PtZr3S6Se2 (R-3m, #166), +1.6% axial strain in the [0001] direction / r2SCAN meta-GGA / mean atomic volume 24 Å³ per atom
Pb3HgSTe3 (R3m, #160) / MACE-MPA-0 (machine-learned potential) / mean atomic volume 32 Å³ per atom
CaCo5 (P6/mmm, #191) / DFT (PBEsol) / mean atomic volume 13 Å³ per atom
Na3LaCl6 (R3, #146) / HSE06 hybrid DFT / mean atomic volume 28 Å³ per atom
TaSn3Se8 (P-3m1) / rev-vdW-DF2 / mean atomic volume 25 Å³ per atom
SrCaAg2F8 (I422) / r2SCAN meta-GGA / mean atomic volume 15 Å³ per atom
SiO2 (I41/amd), started as anatase / DFT (PBEsol) / mean atomic volume 9 Å³ per atom [experimental value: SiO2 (P3221): volume = 12.55 Å³/atom (diffraction)]
TiRu2Al5 (Cm) / r²SCAN+rVV10 / mean atomic volume 15 Å³ per atom
Rb2GeBr2I2 (I4/mmm, #139), -2% (001) biaxial strain / LAK / mean atomic volume 39 Å³ per atom
Ba2Au6AlTl5 (Pm) / DFT (PBEsol) / mean atomic volume 24 Å³ per atom
Ti4CdSiC2 (P-6m2, #187) / PET-OMat-S (machine-learned potential) / mean atomic volume 14 Å³ per atom
NiAl3 (Pmmm, #47) / vdW-DF / mean atomic volume 15 Å³ per atom
FrCrTe2 (R-3m) / DFT (PBEsol) / mean atomic volume 32 Å³ per atom
Fe2Pd2Ni3 (C2/m, #12), +1.6% (001) biaxial strain / DFT (PBEsol) / mean atomic volume 12 Å³ per atom
Li3VTe4 (P-43m, #215) / PET-OMAD-S (machine-learned potential) / mean atomic volume 35 Å³ per atom
ScVTa2O8 (P2, #3), +3% (001) biaxial strain / PET-OMat-S (machine-learned potential) / mean atomic volume 12 Å³ per atom
NaLi5S6 (R32, #155) / SevenNet-0 (machine-learned potential) / mean atomic volume 18 Å³ per atom
Bi4SnTe4 (C2/m) / r2SCAN meta-GGA / mean atomic volume 36 Å³ per atom
FeNi4Zn3 (P4/mmm), -1% biaxial strain in the (001) plane / SevenNet-l3i5 (machine-learned potential) / mean atomic volume 12 Å³ per atom
ordered HfS0.5Se1.5 (P3m1, #156), -2% (0001) biaxial strain / PET-OMat-S+D3(BJ) (machine-learned potential) / mean atomic volume 23 Å³ per atom
Ba3ZrTi2O9 (Pmm2, #25), +1% (010) biaxial strain / MACE-MPA-0 (machine-learned potential) / mean atomic volume 14 Å³ per atom
AuAgF6 (P312, #149) / r2SCAN meta-GGA / mean atomic volume 14 Å³ per atom
Li2SiTe3 (Imm2, #44) / TM / mean atomic volume 28 Å³ per atom
Ti5NbC3 (P31m, #157) / r2SCAN meta-GGA / mean atomic volume 13 Å³ per atom